monoclinic K₂CdBr₂Cl₂ (C2/m) was studied in vdW-DF2, where its volume equals 32 Å³/atom.
orthorhombic ordered Rh₂Ga₀.₅Al₀.₅Sn (Pmmm) was studied in DFT-r2SCAN, where its volume equals 15 Å³/atom.
Within optB88-vdW, Sr2OTe (P4/nmm) is found to have a volume of 27 Å³/atom.
Within PET-MAD-S 1.6 (machine-learned potential), orthorhombic Nb₂ZrC₃ (Immm) is found to have a volume of 12 Å³/atom.
Within PET-OMat-S (machine-learned potential), B2PAs (P-4m2) (-1.5% biaxial strain in the (100) plane) is found to have a volume of 13 Å³/atom.
triclinic CdAl₂SeTe₃ (P1) was studied in DFT-r2SCAN, where its volume equals 31 Å³/atom.
Within r2SCAN-L, trigonal Sn₂GeSi₉ (P3m1) (uniaxial [0001] strain of -1.2%) is found to have a volume of 22 Å³/atom.
Within DFT-r2SCAN, LaFeC (P4/nmm) is found to have a volume of 17 Å³/atom.
Within PET-MAD-S 1.6 (machine-learned potential), Ga2Al4N3As3 (Cm) (+1.6% uniaxial strain along [100]) (remark: doubtful: this method may have relaxed the cell to another structure than the given one) is found to have a volume of 16 Å³/atom.
tetragonal CaMg₂NSb (P4/mmm) was studied in DFT-PBEsol, where its volume equals 18 Å³/atom.
Ti3ReAu2 (P4/mmm) was studied in r2SCAN+rVV10, where its volume equals 16 Å³/atom.
As measured, Te (P3221) at ambient pressure has a volume of 33.77 Å³/atom (diffraction). Within DFT-HSE06, trigonal Te (P3₁21) (P = 2 GPa) is found to have a volume of 32 Å³/atom.
rhombohedral LuAlO₃ (R3̄c) was studied in DFT-r2SCAN, where its volume equals 10 Å³/atom.
Within DFT (LDA), tetragonal WPdNi₂ (I4̄m2) is found to have a volume of 12 Å³/atom.
orthorhombic GeNb₃C₃Sn (Amm2) was studied in DFT (LDA), where its volume equals 16 Å³/atom.
trigonal GaSiCN (P3m1) was studied in PET-OMAD-S (machine-learned potential), where its volume equals 11 Å³/atom.